At the HSE level, GaSr2SbAs in P2_1/m shows a calculated band gap including spin-orbit coupling of 0.00 eV. At the r²SCAN level, WMnRh2 in P4/mmm shows a calculated band gap including spin-orbit coupling of 0.00 eV. At the HSE level, Ir3Ge2P2 in P2_1/c shows a calculated band gap including spin-orbit coupling of 0.00 eV. At the r²SCAN level, ordered Zr0.5Ti0.5Pt3 in P4/mmm shows a calculated band gap including spin-orbit coupling of 0.00 eV. At the HSE level, Ta3AsS3 in P63/m shows a calculated band gap including spin-orbit coupling of 0.00 eV. At the r²SCAN level, PtIr6W5 in Immm shows a calculated band gap including spin-orbit coupling of 0.00 eV. According to r²SCAN, HfBeB in P-6m2 has a calculated band gap including spin-orbit coupling of 0.00 eV. At the r²SCAN level, SnPt6Mg in P4/mmm shows a calculated band gap including spin-orbit coupling of 0.00 eV. According to r²SCAN+rVV10, Ti3IrS8 in R-3m has a calculated band gap including spin-orbit coupling of 0.00 eV. According to r²SCAN, Sn4Pt4Ba3 in Immm has a calculated band gap including spin-orbit coupling of 0.00 eV. According to r²SCAN, full-Heusler Ga2IrLi has a calculated band gap including spin-orbit coupling of 0.00 eV. In experiments on it, the band gap is 0 eV (a metal, no gap). According to r²SCAN, Pt3NiFe in C2/c has a calculated band gap including spin-orbit coupling of 0.00 eV. At the r²SCAN level, Sn6Nb6Ca in P6/mmm shows a calculated band gap including spin-orbit coupling of 0.00 eV. At the r²SCAN level, Pa3BiRb4O12 in Im-3m shows a calculated band gap including spin-orbit coupling of 1.52 eV. At the r²SCAN+rVV10 level, Bi4SnSr3 in Pmn2_1 shows a calculated band gap including spin-orbit coupling of 0.00 eV. According to r²SCAN, SnPd9Sc2 in P4/mmm has a calculated band gap including spin-orbit coupling of 0.00 eV.